WC run on KAgO (P4/nmm, tetragonal) finished: V/N = 17.0 Å3/atom [experiment: KAgO (I-4m2): volume = 22.20 Å³/atom (diffraction)]
r2SCAN run on AgCuZn2 (I4/mmm, tetragonal) finished: density of electronic states g(E) within roughly 0.2 eV on either side of the Fermi level = 0.243 states/eV per atom, average vF = 14.07 10⁵ m/s, Drude plasma energy ħω_p averaged over directions = 9.652 eV, ħω_p,ab = 9.539 eV, intraband plasma frequency ωp (E ∥ c) = 9.874 eV, ρ0λ averaged over transport directions = 7.633 10⁻¹⁶ Ω m²
HSE06 run on ordered K2NaAs0.5P0.5 (P-6m2, hexagonal) finished: calculated E_gap = 0.82 eV
PBEsol run on La6CuNi3 (Amm2, orthorhombic) finished: heat of formation = -0.12 eV/atom
r2SCAN run on OsSi4P4 (P1, triclinic), -1.5% [010] uniaxial strain finished: static relative permittivity = 16.3
PBEsol run on ordered InSb0.75P0.25 (Cm, monoclinic), +2% [001] uniaxial strain finished: strain-induced change in total energy = 2.255 meV atom⁻¹, uniaxial normal stress (compression negative) = 1.173 GPa
PBEsol run on Ta2CoRu5 (I4/mmm), at 3 GPa finished: lowest Γ-point phonon frequency excluding acoustic modes (imaginary reported as negative) = 68.58 1/cm
MACE-MPA-0 (machine-learned potential) run on Ba2SrLa3Ca6 (I4mm, tetragonal) finished: V/N = 44.5 Å3/atom
LDA (VWN) run on LuTaC2 (R-3m, rhombohedral) finished: calculated E_gap = 0.00 eV
HSEsol+SOC run on HfZrMo3Cr (R3m, rhombohedral) finished: calculated E_gap = 0.00 eV
r2SCAN run on ordered Mg0.25Cd0.75Te0.5S0.25Se0.25 (Pm, monoclinic) finished: direction-averaged optical dielectric constant = 6.075, isotropically averaged refractive index n(λ → ∞) = 2.465
PBEsol run on KBaBO3 (C2/m) finished: lowest Γ-point phonon frequency excluding acoustic modes (imaginary reported as negative) = 56.08 1/cm, direction-averaged optical dielectric constant = 3.197, isotropically averaged refractive index n(λ → ∞) = 1.788
r2SCAN run on Y2CoRu3P4 (C222, orthorhombic), +2% equibiaxial strain in (001), other strain components zero finished: lowest Γ-point phonon frequency excluding acoustic modes (imaginary reported as negative) = 90.70 1/cm
r2SCAN run on SrCaCdAsSb (Cmc21, orthorhombic), -2% [100] uniaxial strain finished: lowest Γ-point phonon frequency excluding acoustic modes (imaginary reported as negative) = 52.05 1/cm
PET-OMAD-S (machine-learned potential) run on Sc2Zr3N4 (P-3m1, trigonal) (remark: doubtful: the cell is unstable against strain in DFT) finished: second-order elastic constant C44 = 75.77 GPa, ν_VRH = 0.271, longitudinal sound speed in the polycrystalline material = 7.244 km/s, aggregate shear-wave velocity VS = 4.061 km/s, ΘD (elastic) = 574.9 K
LDA+SOC run on PtAg5 (P-62m) finished: density of electronic states g(E) within roughly 0.2 eV on either side of the Fermi level = 0.318 states/eV per atom
PET-OMAD-S (machine-learned potential) run on GaSbO4 (F-43m, cubic) finished: longitudinal sound speed in the polycrystalline material = 6.272 km/s, aggregate shear-wave velocity VS = 2.485 km/s, ΘD (elastic) = 286.6 K
HSE06 run on ZnAlGaSe2STe (P1, triclinic) finished: calculated smallest direct gap = 2.674 eV, hole effective mass mh* harmonically averaged over directions = 0.392 m0, modulus of rigidity (Hill average) = 25.06 GPa, E_Hill = 62.41 GPa, ν_VRH = 0.245, longitudinal sound speed in the polycrystalline material = 4.063 km/s
PBEsol run on Pd4S (P-421c, tetragonal) finished: heat of formation = -0.24 eV/atom [experiment: formation enthalpy = -67 kJ/mol (298 K)]
PBEsol run on La2CdSi (Fm-3m, cubic) finished: density of electronic states g(E) within roughly 0.2 eV on either side of the Fermi level = 0.711 states/eV per atom, average vF = 3.456 10⁵ m/s, modulus of rigidity (Hill average) = 23.00 GPa, E_Hill = 61.32 GPa, second-order elastic constant C11 = 77.71 GPa, second-order elastic constant C12 = 52.94 GPa
HSE06 run on KCu2SbSe4 (I-42m) finished: heat of formation = -0.45 eV/atom
PBEsol run on chalcopyrite CuBS2, biaxially strained by +1% in the (110) plane finished: strain-induced change in total energy = 2.271 meV atom⁻¹, mean in-plane stress (negative in compression) = 2.613 GPa
PBEsol run on K2CaI3Br (Cm, monoclinic) (remark: doubtful) finished: average electron effective mass = 0.72 m0
PBEsol run on NaGaO2 (I-42d), -3% biaxial strain in the (100) plane finished: V/N = 12.4 Å3/atom [experiment: unstrained NaGaO2 (Pna21): volume = 13.12 Å³/atom (diffraction)]
PBEsol run on KNa2PO3S (Cm, monoclinic), biaxially strained by -0.5% in the (001) plane finished: static relative permittivity = 7.2
SevenNet-0 (machine-learned potential) run on HfPt2Cu (I4/mmm, tetragonal) finished: heat of formation = -0.88 eV/atom
PBEsol run on CaCoPtO6 (P312, trigonal) finished: K0 = 112 GPa
TASK run on La3O4Br (P4/mmm) finished: average electron effective mass = 2.16 m0
PBEsol run on NiCo2Ge2 (P3m1, trigonal) finished: V/N = 12.5 Å3/atom
vdW-DF3-opt2 run on ordered Hg0.2Zn0.8Se0.2Te0.8 (Cm, monoclinic) finished: calculated smallest direct gap = 0.289 eV
PET-MAD-S 1.6+D3(BJ) (machine-learned potential) run on ordered Cd0.25Zn0.75Se0.5Te0.5 (Cm, monoclinic), biaxially strained by +1.2% in the (001) plane finished: V/N = 26.9 Å3/atom
HISS run on Cu2Zn3 (R-3m), on the lattice of Pd2Zn3 finished: density of electronic states g(E) within roughly 0.2 eV on either side of the Fermi level = 0.194 states/eV per atom